DFT results

compound; space group; case; method; remark; result; expt.
Fe2B; I4/mcm; -; v2-sregTM; -; "DOS near EF (about ±0.4 eV) 0.665 states/eV per atom; spin polarisation in the vicinity of the Fermi level -17.15 %; maximum atom-resolved spin moment 1.984 Bohr magnetons"; ordered moment 1.9 μB (tetragonal CuAl2-type, for Fe)
tetragonal Cu2 Hg1 Sn1 Te4; I4̄2m, No. 121; W on the Cu site, 1 in 8; PET-OMat-S (machine-learned potential); -; substitutional energy 3.1 eV; -
O4 Sr1 W1; -; slab cut parallel to the (010) plane, about 12 Å thick (on the ordered crystal's own axes), with Se for the outermost O; GGA-PBEsol; -; computed bandgap 1.2 eV; -
cubic Hf1 Si1; Fm3̄m, No. 225; -; r2SCAN meta-GGA; -; DOS near EF (about ±0.4 eV) 0.242 states/eV per atom; -
hexagonal Ga1 Pd1 U1(101̄0) surface; P6̄2m, No. 189; 11.7 Å film; GGA-PBEsol; -; E_vac − EF 3.3 eV; -
PdAg8; I4/mmm; (100) surface, 8.6 Å film; HSE06 hybrid DFT; -; computed bandgap 0.0 eV; -
LaAuO; R-3m; (11-20) surface, 4.1 Å film; vdW-DF2; doubtful: it includes the strain energy of another functional's geometry; specific surface energy 0.8 J/m²; -
trigonal Co1 Ge1 W1; P31m, No. 157; Sn on the Ge site (9-fold site), 1 in 9; r2SCAN meta-GGA; -; "lattice constant a 6.025 angstrom; c 3.901 angstrom; mean distance between the dopant and its 9 nearest neighbours 2.602 angstrom; per-atom volume change ΔV/V0 2.156 %"; -
monoclinic Mo4 Re1 S8 Se2; Cm, No. 8; two-dimensional crystal, 2 layers; r2SCAN+D3(BJ); -; "mean nearest-neighbour distance 2.403 angstrom; vertical distance between the top and bottom atoms 9.496 angstrom; average layer spacing d_avg 6.205 angstrom"; -
cubic Ru7 Si8 Zn1; Fd3̄m, No. 227; far pair; GGA-PBEsol; -; "DOS near EF (about ±0.4 eV) 0.252 states/eV per atom; E(pair) − E(isolated defects) -0.101 eV"; -
tetragonal Hg2 S4 Si1(101) surface; I4̄2m, No. 121; 15.1 Å film; GGA-PBEsol; -; E_vac − E_VBM 6.2 eV; -
AuAg; P-3m1; (0001) surface, 9.5 Å film; r2SCAN meta-GGA; -; specific surface energy 0.7 J/m²; -
tetragonal Sn1 Ti1 Zr1(100) surface; P4/nmm, No. 129; 9.9 Å film; HSE12; -; E_vac − EF 4.0 eV; -
BiCoO3; Pnma; -; PBEsol+DMFT; -; "largest persistent d-electron local moment in the paramagnet 0.885 Bohr magnetons; largest equal-time local magnetic moment of any d shell 1.369 Bohr magnetons"; -
monoclinic Cd1 Mg4 O6 Zn1; C2/m, No. 12; neutral Mg vacancy (site 1 of 2), 24-atom cell; TASK; -; "total spin magnetic moment of the cell 2 Bohr magnetons; maximum atom-resolved spin moment 0.399 Bohr magnetons"; -
orthorhombic Ge1 Se2; Fdd2, No. 43; -; GGA-PBEsol; -; volume 27 Å^3/atom; -